Computed values

CsCl-type BrCs
functional: DFT (PBEsol)
shear modulus (Hill average): 9.50 GPa
Young's modulus (Hill average): 23.76 GPa
elastic constant C11: 31.13 GPa
elastic constant C12: 8.20 GPa
elastic constant C44: 8.38 GPa
Poisson's ratio (Hill average): 0.250
experiment: shear modulus = 8.85 GPa (CsCl structure, polycrystal, 298 K, Voigt-Reuss-Hill average of single-crystal constants, from single-crystal elastic constants), Young's modulus = 22.3 GPa (polycrystal, 300 K, Hill average computed from single-crystal elastic constants), C11 = 29.69 GPa (single crystal, 300 K, isothermal, converted from adiabatic, ultrasonic), C12 = 10.3 GPa (at 4.2 K, on a single crystal), C44 = 7.5 GPa (CsCl structure, single crystal, 298 K, adiabatic, ultrasonic), Poisson's ratio = 0.27 (isotropic value compiled from measured elastic data)

SnAl2C2 [P-3m1]
functional: SevenNet-l3i5 (machine-learned potential)
shear modulus (Hill average): 26.97 GPa
Young's modulus (Hill average): 74.14 GPa
elastic constant C11: 239.3 GPa
elastic constant C12: 74.81 GPa
elastic constant C13: 33.55 GPa
elastic constant C33: 155.3 GPa

rock-salt CsF [Fm-3m]
functional: DFT (PBE)
shear modulus (Hill average): 9.54 GPa
Young's modulus (Hill average): 24.84 GPa
elastic constant C11: 37.55 GPa
elastic constant C12: 12.61 GPa
elastic constant C44: 7.96 GPa
experiment: shear modulus = 9.61 GPa (NaCl structure, polycrystal, 298 K, Voigt-Reuss-Hill average of single-crystal constants, from single-crystal elastic constants), Young's modulus = 25.41 GPa (NaCl structure, polycrystal, 298 K, Voigt-Reuss-Hill average of single-crystal constants, from single-crystal elastic constants), C11 = 44.06 GPa (NaCl structure), C12 = 15.4 GPa (rocksalt), C44 = 7.58 GPa (rocksalt)

YScIn2N4 [I-4m2]
functional: MACE-MPA-0 (machine-learned potential)
shear modulus (Hill average): 92.52 GPa
Young's modulus (Hill average): 234.7 GPa
elastic constant C11: 265.2 GPa
elastic constant C12: 98.20 GPa
elastic constant C13: 124.4 GPa
elastic constant C33: 303.6 GPa